grandidierite (MgAl$_3$SiO$_6$(BO$_3$)); r²SCAN; E$_f$ -3.14 eV atom⁻¹
orthorhombic Co$_{12}$Ni$_9$Te$_4$ in Pmm2; r²SCAN; E$_f$ -0.03 eV atom⁻¹
tri-alpha-PbO2-type zinc tantalate; r²SCANh; E$_f$ -2.81 eV atom⁻¹
MgPt3 in Pm-3m; r²SCAN; E$_f$ -0.62 eV atom⁻¹; vs lab value: formation enthalpy = -178 kJ/mol (powder, 298 K, solution calorimetry in tin)
tetragonal Ba$_2$MgH$_2$Se$_2$ in I4/mmm; HSE; E$_f$ -1.35 eV atom⁻¹
AlSi2C2N in P3m1; r²SCAN+rVV10; E$_f$ -0.74 eV atom⁻¹
orthorhombic Li$_2$CuI$_3$ in Cmc2$_1$; r²SCAN; E$_f$ -0.98 eV atom⁻¹
NiWN2 in P63/mmc; r²SCAN; E$_f$ -0.33 eV atom⁻¹
monoclinic Mn$_{11}$IrSe$_{12}$ in C2/m; r²SCANh; E$_f$ -0.94 eV atom⁻¹
tetragonal LiY$_2$Mg$_{10}$Si in P4/nmm; r²SCAN; E$_f$ -0.09 eV atom⁻¹
tetragonal TlBa$_4$Mo$_5$O$_{20}$ in I$\bar{4}$, nonmagnetic calculation; r²SCAN+U; E$_f$ -2.45 eV atom⁻¹
TlInSe2 in R-3m; r²SCAN; E$_f$ -0.65 eV atom⁻¹
monoclinic LiCuSb$_2$S$_4$ in Pm; r²SCAN; E$_f$ -0.47 eV atom⁻¹
Ba10Th5Ta8W2N30 in I4/m; r²SCAN; E$_f$ -1.50 eV atom⁻¹
RbTa3Mo6Si18N36 in Amm2; r²SCAN; E$_f$ -1.15 eV atom⁻¹
hexagonal actinium triiodide (AcI$_3$) in P6$_3$/mmc; r²SCAN+rVV10; E$_f$ -1.67 eV atom⁻¹
monoclinic TiSn$_5$O$_{12}$ in P2/c; r²SCAN+rVV10; E$_f$ -2.17 eV atom⁻¹
tetragonal RaThSbS in P4/nmm; r²SCAN+rVV10; E$_f$ -1.64 eV atom⁻¹
cubic Ag$_3$Nb$_4$O$_{12}$ in Im$\bar{3}$; r²SCAN; E$_f$ -2.15 eV atom⁻¹
tetragonal NbGaAlGe in I$\bar{4}$m2; r²SCAN; E$_f$ -0.20 eV atom⁻¹
VW8O25 in P-1; r²SCAN; E$_f$ -2.33 eV atom⁻¹
monoclinic InAl$_2$As$_3$ in Cc; HSE06+D3; E$_f$ -0.46 eV atom⁻¹
hexagonal BiSc$_8$Te$_7$ in P$\bar{6}$m2, nonmagnetic calculation; r²SCAN+rVV10; E$_f$ -1.30 eV atom⁻¹
γ-CuTi-type TiAg; r²SCAN; E$_f$ -0.06 eV atom⁻¹; vs lab value: formation enthalpy = -3.199 kJ/mol (powder, direct synthesis calorimetry)
W2Si2SeS7 in Pc; HSE06+D3; E$_f$ -0.75 eV atom⁻¹
Ba4CaGa2Sb in I4/mcm; r²SCAN; E$_f$ -0.66 eV atom⁻¹
cubic magnesium hexafluorozirconate; r²SCAN; E$_f$ -3.97 eV atom⁻¹
hexagonal indium monotelluride (InTe) in P$\bar{6}$m2; r²SCAN+rVV10; E$_f$ -0.44 eV atom⁻¹; vs lab value: InTe (I4/mcm): formation enthalpy = -71.2 kJ/mol, or -0.369 eV/atom (298.15 K, direct synthesis in a calorimetric bomb)
Tl2VO4(AsO4) in I-4m2; r²SCAN+rVV10; E$_f$ -1.46 eV atom⁻¹
monoclinic Mg$_3$MnO$_5$ in C2/m; HSE; E$_f$ -2.44 eV atom⁻¹
monoclinic RbCu$_2$TaS$_4$ in C2/m; r²SCAN; E$_f$ -0.94 eV atom⁻¹
Ba2Cu2O3 in C2/m; r²SCAN; E$_f$ -1.83 eV atom⁻¹